DFT results

compound	symmetry	case	theory	result	experiment
SrBi2O4	C2/m	-	HSE	calculated lowest direct bandgap 3.82 eV	-
Au3Li(111) surface	Pm-3m, no. 221	-	r²SCAN	surface energy 0.87 J m⁻²	-
AlPtV	P63/mmc, no. 194	-	r²SCAN	atomic volume 14.7 Å³/atom	-
CuInS5Zn3	C2221, no. 20	temperature: 300	HSE	lattice thermal conductivity along the most conductive direction at 300 K from the Boltzmann transport equation with HSE06 13.31 W m-1 K-1; isotropic average of κ_l at 300 K in the absence of isotopic disorder (HSE06 Boltzmann transport calculation) 12.35 W m-1 K-1; HSE06 four-phonon scattering fraction for heat-carrying modes at 300 K 15.6 %; MFP below which phonons contribute 50% of κ_lat at 300 K (HSE06, BTE) 283.3 nm; a-axis lattice thermal conductivity at 300 K (BTE, HSE06) 12.55 W m-1 K-1; bb component of the lattice thermal conductivity tensor at 300 K (BTE with HSE06 force constants) 10.74 W m-1 K-1	-
ClCuO2Ra2	R-3m, no. 166	-	the Bethe-Salpeter equation for an X-ray absorption spectrum (on r2SCAN's bands)	X-ray absorption cross section at the first maximum of the oxygen K edge from the Bethe–Salpeter equation 2.04 Mb	-
Cu3SiO4	I-42m	-	r2SCAN+U with the gap of HSE06, with independent particles	imaginary refractive index k of the film at 248 nm 0.16; n (film, λ = 248 nm) 1.95	-
As2C3Zr5	R-3m, no. 166	-	r²SCAN	heat of formation -1.12 eV/atom	-
Fe4Ni3	I4/mmm	-	r²SCAN	width of the spectral range with hyperbolic behavior 0.00 eV; CIELAB chroma 2; lightness L* 82; a* (CIE 1976 L*a*b*) -1; b* component in CIE L*a*b* color space 2; lowest principal plasma energy 6.14 eV	-
P2-NaCoO2	P63/mmc	(10-10) surface, no spin	r2SCAN+U	VBM depth below vacuum 3.79 eV	-
C3Hf4Sn	P63/mmc, no. 194	-	r²SCAN	heat of formation -0.99 eV/atom	-
Mn3Ni5	Cmmm, no. 65	-	r2SCAN+DMFT at 600 K with a fixed double counting	relative change in ρ at one-tenth of the assumed scattering rate 8 %; thermoelectric power factor S²σ of the paramagnetic phase at 600 K from DMFT 3.7 μW/(cm K²); κ_e(600 K) from paramagnetic DMFT 13.9 W m-1 K-1	-
PdTi2V	P4/mmm, no. 123	-	GGA-PBEsol	bulk modulus B_0 164 GPa	-
MgSb2O4	P42/mbc	-	Boltzmann equation in r2SCAN	off-diagonal share of the lattice thermal conductivity at 300 K from r2SCAN Boltzmann transport 6.68 %; max/min LTC anisotropy at 300 K (DFT-r2SCAN + BTE) 1.74; κ_lat along the lowest-conductivity axis (T = 300 K, BTE, r²SCAN) 3.58 W m-1 K-1; average phonon broadening relative to mode frequency at 300 K from the BTE with the r2SCAN functional 1.70 %; BTE-calculated mean phonon thermal conductivity κ_ph at 300 K using the r²SCAN functional 4.47 W m-1 K-1	-
zinc-blende cadmium sulfide	-	temperature: 300, bands: hse06, carriers: holes, doping: 19	strained cells' levels (r2SCAN, without spin-orbit coupling)	hole deformation potential 1.6 eV	-
germanium disulfide	P42/nmc, no. 137	-	a model fitted to full electron-phonon transport (PBEsol, on bands fitted to HSE06's)	peak directionally averaged thermoelectric power factor for holes, predicted by a model fit to full matrix elements 12 μW/(cm K²)	-
CdCu2GeS3Te	Cm, no. 8	-	r²SCAN	lattice thermal conductivity κ_a at 300 K from r2SCAN BTE calculations 3.72 W m-1 K-1; lattice contribution to the thermal conductivity along b at 300 K (Boltzmann transport, r2SCAN meta-GGA) 3.65 W m-1 K-1; lattice thermal conductivity along the c axis at 300 K (BTE, r2SCAN) 3.31 W m-1 K-1; mean free path above which phonons carry half of the heat at 300 K (Boltzmann transport, r²SCAN) 130.4 nm; r2SCAN-BTE orientationally averaged lattice thermal conductivity at 300 K in the isotopically pure limit 3.56 W m-1 K-1; 4ph scattering rate Γ_4ph normalised by the total rate for heat-carrying modes at 300 K (BTE with r2SCAN force constants) 15.2 %	-
Ba4O6Ru	R-3c, no. 167	-	r²SCAN	atomic volume 17.4 Å³/atom	-
HfSb	Cmcm	(010) surface	r2SCAN+rVV10	work function φ 4.58 eV	-
O4Sc2Zn	Fd-3m, no. 227	-	HSE	calculated lowest direct bandgap 4.90 eV	-
Cu2CdGeTe3S	Cm	-	r²SCAN	lattice thermal conductivity κ_a at 300 K from r2SCAN BTE calculations 4.21 W m-1 K-1; lattice contribution to the thermal conductivity along b at 300 K (Boltzmann transport, r2SCAN meta-GGA) 3.91 W m-1 K-1; lattice thermal conductivity along the c axis at 300 K (BTE, r2SCAN) 3.74 W m-1 K-1; mean free path above which phonons carry half of the heat at 300 K (Boltzmann transport, r²SCAN) 109.8 nm; r2SCAN-BTE orientationally averaged lattice thermal conductivity at 300 K in the isotopically pure limit 3.87 W m-1 K-1; 4ph scattering rate Γ_4ph normalised by the total rate for heat-carrying modes at 300 K (BTE with r2SCAN force constants) 13.2 %	-
lanthanum hafnate pyrochlore	-	-	HSE06, with a core hole and no reference	mean E_B(O 1s) from core-hole HSE06 526.20 eV	-
Ag2CdZn3In2S8	P1	-	HSE	a-axis lattice thermal conductivity at 300 K (BTE, HSE06) 4.25 W m-1 K-1; bb component of the lattice thermal conductivity tensor at 300 K (BTE with HSE06 force constants) 3.72 W m-1 K-1; lattice thermal conductivity along the c axis at 300 K (BTE, HSE06) 3.70 W m-1 K-1; MFP below which phonons contribute 50% of κ_lat at 300 K (HSE06, BTE) 174.0 nm; isotropic average of κ_l at 300 K in the absence of isotopic disorder (HSE06 Boltzmann transport calculation) 3.91 W m-1 K-1; relative contribution of four-phonon processes to the scattering of heat-carrying modes at 300 K, from the Boltzmann transport equation with HSE06 22.5 %	-
BeCu2S4Sn	I-4, no. 82	temperature: 300	r²SCAN	lattice thermal conductivity along the c axis at 300 K (BTE, r2SCAN) 6.69 W m-1 K-1; lattice thermal conductivity enhancement on isotopic purification at 300 K (r2SCAN) 1.11 %	-
lithium potassium sulfate	Pna21, no. 33	compare: mixture	RPBE	V_RPBE 15.93 Å³/atom; E_form (GGA-RPBE) -1.759 eV/atom	KLiSO4 (P63): volume 14.12 Å³/atom (diffraction)